Compound  Space group  Case  Functional  Result  experiment
Al1 Rh1 Ru1 Ti1  P4mm, No. 99  -  DFT-PBEsol  elastic constant C44 104.6 GPa; Poisson's ratio (Hill average) 0.289; longitudinal speed of sound in a polycrystal 6.595 km/s; transverse speed of sound in a polycrystal 3.595 km/s; elastic Debye temperature 498.6 K  -
Ga3 P2 Sb1  P3m1, No. 156  -  DFT-PBEsol  elastic constant C44 36.38 GPa; Poisson's ratio (Hill average) 0.255; Vickers hardness (empirical estimate) 6.098 GPa; longitudinal speed of sound in a polycrystal 5.072 km/s; transverse speed of sound in a polycrystal 2.908 km/s; elastic Debye temperature 339.3 K  -
Al1 Co2 Nb1  P4/mmm, No. 123  -  SevenNet-0 (machine-learned potential)  elastic constant C44 46.88 GPa; Poisson's ratio (Hill average) 0.405; longitudinal speed of sound in a polycrystal 6.139 km/s; transverse speed of sound in a polycrystal 2.457 km/s; elastic Debye temperature 351.4 K  -
RuCoNiAl3  P4mm  -  PET-OMAD-S (machine-learned potential)  elastic constant C44 118.8 GPa; Poisson's ratio (Hill average) 0.272; longitudinal speed of sound in a polycrystal 6.689 km/s; transverse speed of sound in a polycrystal 3.745 km/s; elastic Debye temperature 540.5 K  -
N1 Ti1 Zr2  P63/mmc, No. 194  -  PET-MAD-S 1.6 (machine-learned potential)  elastic constant C44 53.38 GPa; Poisson's ratio (Hill average) 0.255; longitudinal speed of sound in a polycrystal 5.986 km/s; transverse speed of sound in a polycrystal 3.430 km/s; elastic Debye temperature 441.1 K  -
Mo1 Ru3  P4/mmm, No. 123  on the lattice of W3Mo  CHGNet 0.3.0 (machine-learned potential)  elastic constant C44 33.46 GPa; Poisson's ratio (Hill average) 0.463; longitudinal speed of sound in a polycrystal 4.472 km/s; transverse speed of sound in a polycrystal 1.182 km/s; elastic Debye temperature 158.9 K  -
Hf3 N4 Zr1  P4/mmm, No. 123  -  PET-OMAD-S (machine-learned potential)  elastic constant C44 112.1 GPa; Poisson's ratio (Hill average) 0.257; longitudinal speed of sound in a polycrystal 6.128 km/s; transverse speed of sound in a polycrystal 3.505 km/s; elastic Debye temperature 514.1 K  -
L21 ScPd2Al  -  -  DFT-PBEsol  elastic constant C44 57.93 GPa; Poisson's ratio (Hill average) 0.368; longitudinal speed of sound in a polycrystal 5.175 km/s; transverse speed of sound in a polycrystal 2.366 km/s; elastic Debye temperature 317.2 K  -
B1 Ga1 P2  P3m1, No. 156  -  PET-OMAD-S (machine-learned potential)  elastic constant C44 60.74 GPa; Poisson's ratio (Hill average) 0.240; Vickers hardness (empirical estimate) 10.12 GPa; longitudinal speed of sound in a polycrystal 7.167 km/s; transverse speed of sound in a polycrystal 4.191 km/s; elastic Debye temperature 554.9 K  -
wurtzite aluminum nitride  -  -  PET-OMAD-S (machine-learned potential)  elastic constant C44 104.1 GPa; Poisson's ratio (Hill average) 0.248; Vickers hardness (empirical estimate) 17.67 GPa; longitudinal speed of sound in a polycrystal 10.36 km/s; transverse speed of sound in a polycrystal 6.000 km/s; elastic Debye temperature 906.4 K  C44 = 125 GPa, Poisson's ratio = 0.25 (ceramic, hot-pressed), Knoop hardness = 11.77 GPa (ceramic, 100 g load), longitudinal speed of sound = 10.72 km/s (typical polycrystalline ceramic, density 3.23 g/cm3), transverse speed of sound = 6280 m/s (ceramic), Debye temperature = 1150 K (298 K)
Ge1 Si1  P-6m2, No. 187  +2.4% biaxial strain in the (0001) plane  DFT-PBEsol  elastic constant C44 42.21 GPa; energy relative to the unstrained cell 14.28 meV/atom; mean in-plane stress, positive in tension 4.370 GPa; Poisson's ratio (Hill average) 0.189; longitudinal speed of sound in a polycrystal 6.035 km/s; transverse speed of sound in a polycrystal 3.739 km/s  -
B2 ZnAu  Pm-3m  -  DFT-PBEsol  elastic constant C44 57.85 GPa; Poisson's ratio (Hill average) 0.420  C44 = 66.6 GPa (single crystal, 0 K, resonant ultrasound spectroscopy)
As1 Ca2  I4/mmm, No. 139  -  PET-OMAD-S (machine-learned potential)  elastic constant C44 29.25 GPa; Poisson's ratio (Hill average) 0.195; longitudinal speed of sound in a polycrystal 5.058 km/s; transverse speed of sound in a polycrystal 3.114 km/s; elastic Debye temperature 343.6 K  -
Al1 Ga2 Sb3  P3m1, No. 156  -  PET-OMAD-S (machine-learned potential)  elastic constant C44 24.04 GPa; Poisson's ratio (Hill average) 0.263; Vickers hardness (empirical estimate) 4.116 GPa; longitudinal speed of sound in a polycrystal 4.066 km/s; transverse speed of sound in a polycrystal 2.307 km/s; elastic Debye temperature 249.3 K  -
C2 Ti1 V1  P-4m2, No. 115  -  PET-MAD-S 1.6 (machine-learned potential)  elastic constant C44 88.47 GPa; Poisson's ratio (Hill average) 0.326; longitudinal speed of sound in a polycrystal 8.550 km/s; transverse speed of sound in a polycrystal 4.344 km/s; elastic Debye temperature 628.3 K  -
Au  Fm-3m  -  DFT-PBEsol  elastic constant C44 34.88 GPa; Drude plasma energy (mean over directions) 8.926 eV; resistivity times mean free path, ρλ (mean over directions) 8.366 10⁻¹⁶ Ω m²; Poisson's ratio (Hill average) 0.435; longitudinal speed of sound in a polycrystal 3.278 km/s; transverse speed of sound in a polycrystal 1.109 km/s  C44 = 42 GPa (fcc, 298 K), plasma energy = 8.45 eV (Drude fit to optical data), Poisson's ratio = 0.42 (hard drawn), longitudinal speed of sound = 3.2 km/s, transverse speed of sound = 1.18 km/s